Calculated properties

1. Na1 O5 V4 (space group Cm): r2SCAN+U total magnetic moment per atom 0.00 μB per atom
2. Au2 Ho1 (space group I4/mmm): GGA-PBE (remark: 4f moments left out) total magnetic moment per atom 0.00 μB per atom
3. AgYF4 (space group P3): r²SCAN ρ 5.88 g/cm³, cohesive energy (E_coh) 5.13 eV/atom
4. F6 Mn1 Sn1 (space group R-3): GGA-PBE atomic volume 16.3 A^3/atom; vs measured: volume 14.93 Å³/atom (diffraction)
5. Ba1 Ni1 S2 (space group P4/nmm): r²SCAN ρ 4.82 g/cm³, cohesive energy (E_coh) 4.58 eV/atom, N(EF) 0.299 per eV per atom; vs measured: density 4.93 g/cm³ (tetragonal, single crystal, from cell volume, X-ray)
6. Au4 Li1 (space group I4/m): GGA-PBE total magnetic moment per atom 0.00 μB per atom
7. Bi1 Cs1 F7 Lu1 (space group P1), no spin: r²SCAN ΔEf -3.41 eV/atom
8. Be14 Cu3 Y2 (space group R3m): GGA-PBE total magnetic moment per atom 0.00 μB per atom